At the DFT-PBEsol level, monoclinic Cl1 In1 S4 Sb2 (space group C2/m) shows an a-axis length of 19.836 angstrom, a c lattice constant of 11.417 angstrom and a lattice angle β of 118.96 °. As measured, Cl1 In1 S4 Sb2 (C2/m) has a = 19.877, b = 3.852, c = 11.484 Å (293 K, X-ray diffraction, on the paper's own axes).
At the PBE0 level, hexagonal Pb3 Sc5 (space group P6<sub>3</sub>/mcm) shows an a-axis length of 8.487 angstrom and a c lattice constant of 6.178 angstrom. Measurements on it find a = 8.467, c = 6.158 Å (diffraction).
At the r2SCANh level, α-hexaboron monoxide shows an a-axis length of 5.363 angstrom and a c lattice constant of 12.261 angstrom. Measurements on B6O (R-3m) find a = 5.386, c = 12.319 Å (diffraction).
According to HSE06+D3, orthorhombic Gd1 Pd1 (space group Cmcm) has an a-axis length of 3.666 angstrom, a unit-cell parameter b of 10.350 angstrom and a c lattice constant of 4.562 angstrom. In experiments on Gd1 Pd1 (Cmcm), a = 3.736, b = 10.55, c = 4.548 Å (diffraction, on the paper's own axes).
At the DFT (r2SCAN) level, monoclinic Ba2 Cl1 Cs1 S4 Sn1 (space group P2<sub>1</sub>/c) shows an a-axis length of 10.072 angstrom, a unit-cell parameter b of 8.925 angstrom, a c lattice constant of 12.699 angstrom and a lattice angle β of 90.85 °.
According to HSE06+D3, L12 FePt3 (space group Pm-3m) has an a-axis length of 3.844 angstrom. Experimentally, it has a = 3.866 Å (X-ray powder diffraction).
At the vdW-DF-cx level, 1T-zirconium(IV) sulfide shows an a-axis length of 3.635 angstrom and a c lattice constant of 5.790 angstrom. In the lab, it shows a = 3.69, c = 5.87 Å (CdI2 type).
According to hybrid DFT (HSE06), Ti<sub>2</sub>AlC MAX phase (space group P6<sub>3</sub>/mmc) has an a-axis length of 3.044 angstrom and a c lattice constant of 13.669 angstrom. Measurements on it find a = 3.04, c = 13.6 Å (powder, XRD).
At the HSEsol level, huntite-type gadolinium ferroborate shows an a-axis length of 9.500 angstrom and a c lattice constant of 7.515 angstrom. In the lab, it shows a = 9.52, c = 7.544 Å (trigonal huntite type, single crystal, 293 K, hexagonal setting, single-crystal X-ray diffraction).
At the LAK level, ferroelectric sodium nitrite shows an a-axis length of 3.414 angstrom, a unit-cell parameter b of 5.340 angstrom and a c lattice constant of 5.458 angstrom. Experiment gives it a = 3.502, b = 5.379, c = 5.521 Å (30 K, diffraction, on the paper's own axes).
According to HSEsol, KB6 (space group Pm-3m) has an a-axis length of 4.190 angstrom. In experiments on KB6 (Pm-3m), a = 4.232 Å (CaB6 type, 300 K, X-ray diffraction).
According to r2SCANh, cubic lithium sulphide has an a-axis length of 5.684 angstrom. When it is measured, a = 5.7 Å (fluorite).